First-principles data

| Formula | Space group | Case | Functional | Remark | Result | expt. |
|---|---|---|---|---|---|---|
| half-Heusler ZrIrSb | - | -2.4% biaxial strain in the (001) plane | LDA | - | E_strain 21.30 meV per atom; average in-plane stress (tensile positive) -7.036 GPa | - |
| BeZn4S4Se | Imm2 | - | optPBE-vdW | - | m_h* (harmonic average over directions) 0.433 mₑ | - |
| ZnHgPb₂O₆ | R3 | - | r²SCAN | - | formation energy -1.0 eV per atom | - |
| rutile-type ruthenia | - | - | r²SCAN | - | ρ_ab (phonon-limited, 300 K) 30.10 micro-ohm cm; c-axis electron-phonon resistivity at 300 K 36.12 micro-ohm cm; λ_e-ph 0.619; electron mean free path at 300 K 5.500 nm | resistivity = 40 μΩ cm (298 K), resistivity = 36 μΩ cm (along c, 295 K, AC four-probe) |
| SnSeS₄ | P2/m | at 4 GPa | PBE0 | - | theoretical lowest direct band-gap energy E_dir 2.713 eV | - |
| SrLa₂HfO₆ | R3̄ | - | r²SCAN | - | formation energy -3.6 eV per atom | - |
| NiFe₃ | Pmmm | - | PBEsol | doubtful | mean density of states in a window of roughly ±0.2 eV centred on E_F 1.298 states/eV per atom; Fermi-surface average of v_F 2.468 10⁵ m/s; spin polarization near the Fermi level 5.65 %; maximum site-projected spin moment 1.754 Bohr magnetons | - |
| germanium disulphide | P4₁2₁2 | - | r²SCAN50+SOC | - | theoretical lowest direct band-gap energy E_dir 6.195 eV | - |
| CsC₂O₂ | C2/m | -2.4% uniaxial strain along [010] | N12-SX | - | theoretical band-gap energy 4.3 eV | - |
| Ti₂CuPb | P4/mmm | - | HSE06 | - | formation energy 0.0 eV per atom | - |
| Mn2GeSe4 | Cmmm | - | AM05 | not the ground state; doubtful: it includes the strain energy of another functional's geometry | formation energy -0.2 eV per atom | - |
| AlIn₂GaS₂Se₄ | P1 | - | r²SCAN | - | Al–neighbour distance averaged over the 4 closest atoms 2.372 Å | - |
| TiSn3Se8 | P2/m | +3.6% uniaxial strain along [100] | LDA | - | theoretical band-gap energy 0.0 eV | - |
| TiNbMoIr | F4̄3m | - | r²SCAN | - | formation energy -0.6 eV per atom | - |
| Au₂InAg₂Sb | P4̄m2 | - | HISS | - | mean density of states in a window of roughly ±0.2 eV centred on E_F 0.265 states/eV per atom | - |
| Pd₄CuAl₃ | P4/mmm | - | PBEsol | - | room-temperature resistivity 8 micro-ohm cm | - |
| Cu₂TiAs₂ | P3̄m1 | on the lattice of Cu2HfAs2 | PBEsol | - | mean density of states in a window of roughly ±0.2 eV centred on E_F 0.302 states/eV per atom | - |
| RhAsTe | Pmn21 | - | HSE06 | - | theoretical band-gap energy 0.0 eV | - |
| wurtzite magnesium selenide | P6₃mc | -4.5% biaxial strain in the (10-10) plane, other dimensions held | PBEsol | - | E_strain 36.63 meV per atom; average in-plane stress (tensile positive) -5.392 GPa | - |
| O3-NaTiO₂ | - | - | PBEsol | - | average volume per atom 10 Å^3/atom | - |
| Pt | Fm-3m | +2% uniaxial strain along [001] | SCAN | - | average volume per atom 15 Å^3/atom | unstrained Pt (Fm-3m): volume = 15.08 Å³/atom (diffraction) |
| Ta2W2CN3 | Pmm2 | - | AM05 | - | mean density of states in a window of roughly ±0.2 eV centred on E_F 0.307 states/eV per atom | - |
| InB2As2Sb | Imm2 | - | r²SCAN | - | mean density of states in a window of roughly ±0.2 eV centred on E_F 0.226 states/eV per atom | - |
| Hg₂Zn₃Se₄Te | R3m | - | PET-MAD-S 1.6 (machine-learned potential) | - | polycrystalline shear modulus in the Voigt-Reuss-Hill approximation 20.82 GPa; aggregate Young's modulus Y (VRH) 55.02 GPa; elastic stiffness constant C11 79.12 GPa; elastic stiffness constant C12 34.74 GPa; elastic stiffness constant C13 33.53 GPa; elastic stiffness constant C33 102.5 GPa | - |